Within HSE06, Ta$_{2}$Co (I4/mcm) ((110) biaxial strain, ε$_{∥}$ = +2%, ε$_{⊥}$ = 0) is found to have a calculated electronic band gap of 0.00 eV. As measured, unstrained Ta2Co (C16, I4/mcm) has a band gap of 0 eV (a metal, no gap).
TiSSe (P6$_{3}$mc) (at the lattice parameters of SnSSe) was studied in r2SCAN+D3(BJ) (remark: without LO-TO splitting), where its maximum zone-center phonon frequency (no LO-TO splitting) equals 305 cm⁻¹.
Within rVV10, Sn$_{3}$STe$_{3}$Se$_{2}$ (P1) is found to have a bulk modulus K of 41 GPa.
Within mBJ, RbPbIrH$_{6}$ (P3m1) (at the lattice parameters of CsPbIrH$_{6}$) is found to have a calculated electronic band gap of 2.70 eV.
Within mBEEF, InAlP2 (P3m1) (at 2 GPa) is found to have a volume per atom of 22.4 Å3/atom.
Hg$_{2}$GeSiAs$_{4}$ (I$\bar{4}$) (ε = +2% along [001], all other strain components zero) was studied in SOGGA (remark: without LO-TO splitting), where its maximum zone-center phonon frequency (no LO-TO splitting) equals 359 cm⁻¹.
AgCdAlSe$_{3}$ (Cm) was studied in PET-OMat-S (machine-learned potential), where its G$_{H}$ equals 16.08 GPa, its Young's modulus E in the Hill approximation equals 43.40 GPa, its Voigt-Reuss-Hill Poisson ratio ν$_{VRH}$ equals 0.349, its longitudinal acoustic velocity (polycrystalline average) equals 3.732 km s⁻¹, its transverse sound velocity v$_{t}$ of the polycrystalline aggregate equals 1.795 km s⁻¹ and its Debye temperature derived from elastic moduli equals 200.7 K.
Ba$_{2}$Mg$_{2}$SeS$_{3}$ (Pmm2) was studied in r2SCAN, where its volume per atom equals 26.3 Å3/atom.
MgPb2SnSe4 (C2/m) (at 1 GPa) was studied in M06-HF, where its calculated smallest valence-to-conduction band gap at the same k-point equals 4.776 eV.
Within HSE03, IrCu (I4$_{1}$/amd) (at the lattice parameters of IrRh) is found to have an average DOS within approximately ±0.2 eV of the Fermi level of 0.668 states/eV per atom and an average band velocity magnitude at E$_{F}$ of 3.363 10⁵ m/s.
Within DD-RSH-CAM, RbHSe (rubidium hydroselenide) (P$\bar{1}$) is found to have a calculated electronic band gap of 5.25 eV.
SrNiRuGe2 (I-4m2) was studied in PBEsol, where its resistivity ρ at 300 K equals 19.9 uOhm cm.
TaNb$_{2}$Co$_{6}$Ga$_{3}$ (Immm) was studied in HSE06, where its volume per atom equals 13.2 Å3/atom.
BaMnGe (P4/nmm) (1 GPa) was studied in PBEsol+DMFT, where its calculated electronic band gap equals 0.00 eV.
Within PBEsol, Ba$_{2}$MgS$_{2}$Br$_{2}$ (I4/mmm) (ε$_{biax}$ = -1% in the (100) plane) (remark: without LO-TO splitting) is found to have a maximum zone-center phonon frequency (no LO-TO splitting) of 404 cm⁻¹.
Al (aluminium) (Fm$\bar{3}$m) was studied in PBEsol, where its average DOS within approximately ±0.2 eV of the Fermi level equals 0.385 states/eV per atom, its average band velocity magnitude at E$_{F}$ equals 14.91 10⁵ m/s, its Drude plasma energy ħω_p averaged over directions equals 12.40 eV and its orientationally averaged ρλ figure of merit equals 5.045 10⁻¹⁶ Ω m². Experimentally, Al (Fm-3m) has a plasma energy of 15.2 eV (from fit of measured dielectric function to free-electron model, optical) and a product of resistivity and mean free path of 7.6 10⁻¹⁶ Ω m² (single crystal, by Fuchs' model, residual resistivity against thickness).
Within vdW-DF, YZrZnCd (I4/mmm) is found to have a volume per atom of 23.0 Å3/atom.
ordered Ta$_{0.75}$Nb$_{0.25}$Pd$_{2}$ (C2/m) was studied in PET-OMat-S (machine-learned potential), where its E$_{f}$ equals -0.46 eV/atom.
Within HSE06, BaPdAs (P$\bar{6}$m2) is found to have an E$_{f}$ of -1.10 eV/atom.
CsY$_{2}$TlSe$_{4}$ (P$\bar{6}$m2) (uniaxial strain ε = +0.5% along [0001]) was studied in PET-MAD-S 1.6 (machine-learned potential), where its volume per atom equals 31.0 Å3/atom.
Within PBEsol, AlBN$_{2}$ (R3m) (20 GPa) (remark: doubtful) is found to have a c-axis lattice thermal conductivity at 300 K of 69.31 W m-1 K-1.
TaNb$_{5}$N$_{6}$ (P$\bar{6}$m2) was studied in MACE-MPA-0 (machine-learned potential), where its G$_{H}$ equals 182.5 GPa, its Young's modulus E in the Hill approximation equals 466.2 GPa, its C$_{11}$ equals 603.2 GPa, its C$_{12}$ equals 205.0 GPa, its C$_{13}$ equals 235.7 GPa and its C$_{33}$ equals 576.1 GPa.
WAuSe$_{4}$ (P2/m) was studied in rVV10+SOC, where its average DOS within approximately ±0.4 eV of the Fermi level equals 0.452 states/eV per atom.
GePb$_{2}$Te$_{3}$ (P$\bar{3}$m1) was studied in HSE06, where its E$_{f}$ equals -0.30 eV/atom.